First-principles data

At the HSE06@PBE level, chalcopyrite AgGaSe2 (-3.6% biaxial strain in the (001) plane) shows a calculated energy band gap of 1.33 eV. In experiments on unstrained AgGaSe2 (I-42d), the band gap is 1.8 eV (powder, optical band gap).

At the GGA-PBEsol level, Ni7Al2Ge2 (space group P-6m2, #187) shows an average volume per atom of 11.9 Å^3/atom.

At the rev-vdW-DF2 level, ReNCl4 (space group I4, #79) (+2.4% uniaxial strain along [001], other dimensions held) shows an energy relative to the unstrained structure of 2.092 meV/atom and a σ (uniaxial, tension positive) of 1.336 GPa.

At the GGA-PBEsol level, FeCoPtNi (space group Pmmm, #47) shows a cell length a of 3.588 Å, a unit-cell parameter b of 3.606 Å, a cell parameter along the c axis of 3.682 Å, a theoretical density of 12.84 g/cm3, an average nearest-neighbor distance of 2.544 Å and a smallest first-neighbour distance of cobalt of 2.544 Å.

According to GGA-PBE, W2GeSi3 (space group Cm, #8) has a formation energy per atom of -0.21 eV per atom.

At the rigid-ion Morse (force field) level, TiO2-B (+0.75% biaxial strain in the (100) plane) (remark: doubtful: it relaxed to a cell whose proportions differ from the given one's by over 8%) shows an energy relative to the unstrained structure of 0.870 meV/atom and a ⟨σ∥⟩ (tension positive) of 1.381 GPa.

According to GGA-PBE, cubic ScF3 (remark: without LO-TO splitting) has a maximum zone-center phonon frequency (no LO-TO splitting) of 432 1/cm. As measured, it has a highest zone-centre phonon of 520 cm⁻¹ (powder, infrared absorption band).

According to PBE+D3(BJ), SnSSe (space group C2/m) has a theoretical density of 5.270 g/cm3, an average nearest-neighbor distance of 2.630 Å, a cell length a of 24.58 Å, a unit-cell parameter b of 3.760 Å, a cell parameter along the c axis of 6.491 Å and a β (conventional cell) of 105.1 deg.

According to r²SCAN, K3Ni2Nb3O12 (space group P31m, #157) has a magnetic moment of 0.30 μ_B/atom.

At the GGA-PBEsol level, KSr2AsCl2 (space group P-6m2, #187) shows a formation energy per atom of -1.69 eV per atom.

At the GGA-PBE level, hcp Ni (space group P63/mmc) (+3% biaxial strain in the (0001) plane) shows a magnetic moment of 0.65 μ_B/atom. Experiment gives unstrained Ni (fcc, Fm-3m) a saturation moment per atom of 0.604 μB (0 K).

At the GW (G0W0 from PBEsol) level, wurtzite MgTe (-2.4% biaxial strain in the (0001) plane) shows a calculated energy band gap of 3.67 eV. Measurements on unstrained MgTe (β, wurtzite, P63mc) find a band gap of 3.49 eV (direct).

At the GGA-PBE level, Na3Fe3NiO8 (space group R-3m) (remark: doubtful) shows a calculated energy band gap of 0.00 eV.

According to GGA-PBE, AgNiCu2Al4 (space group Pmmm) (+1.5% biaxial strain in the (001) plane) has an average volume per atom of 14.0 Å^3/atom.

At the GGA-PBE level, NaS (space group Pm-3m) (at 6 GPa) shows a DOS within ~0.2 eV of EF of 0.787 states/eV per atom, an average vF of 5.579 10⁵ m/s and a ΔH relative to P63/mmc of 296.8 meV/atom.

According to MACE-MPA-0 (machine-learned potential), KLaNb2O6 (space group P4/mmm, #123) (-1% biaxial strain in the (100) plane) has an average volume per atom of 13.3 Å^3/atom.

At the DFT-LDA level, Mg2SSe (space group P4/mmm, #123) (+1.5% uniaxial strain along [110], other dimensions held) shows a me* of 0.31 m_e.

At the GGA-PBEsol level, Ba2ZnMoO6 (space group Fm-3m, #225) (-1.5% biaxial strain in the (001) plane) shows an average volume per atom of 13.0 Å^3/atom.

According to GGA-PBEsol, RuO2 (space group P4_2/mnm, #136) (at 4.5 GPa) has a DOS within ~0.2 eV of EF of 0.555 states/eV per atom.

At the GGA-PBEsol level, strontiofluorite (SrF2) shows a me* of 0.51 m_e.

According to GGA-PBEsol, FePtMn6 (space group Cmcm) (remark: doubtful) has a formation energy per atom of -0.10 eV per atom.

At the r2SCAN+rVV10 level, In2BiF (space group P4/nmm, #129) shows a calculated energy band gap of 0.00 eV.

At the r²SCAN level, Ge6Sn2Se7Te (space group Pm) (-1.5% biaxial strain in the (001) plane) shows an average volume per atom of 25.3 Å^3/atom.

At the PET-MAD-S 1.6 (machine-learned potential) level, Ta2PbSiGe4 (space group P-42m, #111) (-2% biaxial strain in the (001) plane) shows an energy relative to the unstrained structure of 3.278 meV/atom and a ⟨σ∥⟩ (tension positive) of -0.933 GPa.